Ga5AlN4Sb2 [P3m1] by DFT-LDA => computed band gap 0.00 eV
tetragonal AuGaTe2 [I-42d] by hybrid DFT (HSE06) => computed band gap 0.27 eV
Ag3VS2Te2 [Cmm2] by DFT (PBEsol) => computed band gap 0.37 eV
VPd2Pt [P4/mmm], -0.8% biaxial strain in the (100) plane by DFT (r2SCAN) => computed band gap 0.00 eV
trigonal Pd2In3 [P-3m1], +2% uniaxial strain along [11-20] by hybrid DFT (HSE06) => computed band gap 0.00 eV
Pb2Hg4Se3S3 [P1], +1% biaxial strain in the (001) plane by evGW0@r²SCAN => computed band gap 2.09 eV
orthorhombic Mo2Cu3Ag3 [Amm2] by r²SCAN+SOC => computed band gap 0.00 eV
TiTaAl2 [P2/m] by PBEsol+DMFT => computed band gap 0.00 eV
rhombohedral Ag2ZrCl6 [R-3] by hybrid DFT (HSE06) => computed band gap 3.98 eV
Ti4SnGeAs2Te4 [I-42m], at 6 GPa by DFT-LDA => computed band gap 0.00 eV
rhombohedral SrAu6F8 [R-3] by B3LYP => computed band gap 1.19 eV
orthorhombic VWRhPd [Pmmm] by DFT (PBEsol) => computed band gap 0.00 eV
TaNi2Si2 [Fmmm] by DFT (r2SCAN) => computed band gap 0.00 eV
orthorhombic ScMoN3 [Ama2], +3% biaxial strain in the (100) plane by rMS-RPBEl => computed band gap 1.01 eV
trigonal SiBiSe3 [P-31m], on the lattice of SiBiTe3 by TASK => computed band gap 1.40 eV
BaSrSn2S4 [P2/m] by hybrid DFT (HSE06) => computed band gap 1.79 eV
monoclinic BiSBr [P2_1/m] by HSE06+D3 => computed band gap 2.26 eV; vs measured: BiSBr (Pnma): band gap = 1.95 eV (experimental value quoted from Springer Materials)
Ge2P2Te5 [P-3m1] by hybrid DFT (HSE06) => computed band gap 0.40 eV
hexagonal MoTe2, +1% biaxial strain in the (0001) plane by DD-PBE0 => computed band gap 0.96 eV; vs measured: unstrained MoTe2 (2H, P63/mmc): band gap = 0.88 eV (300 K, infrared measurement at ambient conditions)
MgScPdSn [F-43m] by HISS => computed band gap 0.00 eV
tetragonal Ta5Hg [P4/mmm] by TPSS => computed band gap 0.00 eV
TaNb2C3 [P-62c] by DFT (r2SCAN) => computed band gap 0.00 eV
trigonal Mg5ZnS2Te4 [P3m1], +2.4% biaxial strain in the (0001) plane, other dimensions held by hybrid DFT (HSE06) => computed band gap 2.45 eV
rhombohedral MgCd2WO6 [R3] by DFT (PBEsol) => computed band gap 2.52 eV